Calculated properties

When Ca2NH (P-3m1, trigonal) (applied [11-20]–[1-100] shear of +4.5%) is calculated with LDA, the E_strained − E_unstrained is 4.544 meV per atom and the shear stress τ is 2.130 GPa.

We ran MACE-MPA-0+D3(BJ) (machine-learned potential) on cubic BaZrO3 and found that its polycrystalline P-wave velocity is 6.742 km s⁻¹, its shear sound speed (polycrystalline) is 3.838 km s⁻¹ and its Θ_D (elastic) is 513.0 K. Experimentally, it has a Debye temperature of 544 K (from elastic constants, ultrasonic pulse echo).

When Mg2SnGeN4 (Pc, monoclinic) (+2% isotropic strain within the (001) plane) is calculated with PBE, the electron band mass is 0.20 m_e.

We ran HSE06@PBE on Cd2SeTe (R3m, rhombohedral) (+2% isotropic strain within the (0001) plane) and found that its calculated E_g^dir is 0.774 eV.

When LiBSe2 (P3m1, trigonal) is calculated with LDA, the lowest zone-center optical phonon frequency (negative if imaginary) is 56.34 cm⁻¹.

When Sn4S5Se2Te (Cm, monoclinic) (+0.75% isotropic strain within the (001) plane) is calculated with PET-MAD-S 1.6 (machine-learned potential), the atomic volume is 26.1 Å³ per atom.

When CoCuAl (Pm) (at 7.5 GPa) is calculated with PBE+D2, the magnetic moment is 0.18 μB/atom.

When WMoN2 (P-3m1, trigonal) ((11-20) in-plane biaxial strain of +3%, no out-of-plane cell relaxation) is calculated with r2SCAN, the N(E) within ~0.4 eV of E_F is 0.493 states/eV per atom, the E_strained − E_unstrained is 48.61 meV per atom and the half-trace of the in-plane stress tensor (compression negative) is 24.41 GPa.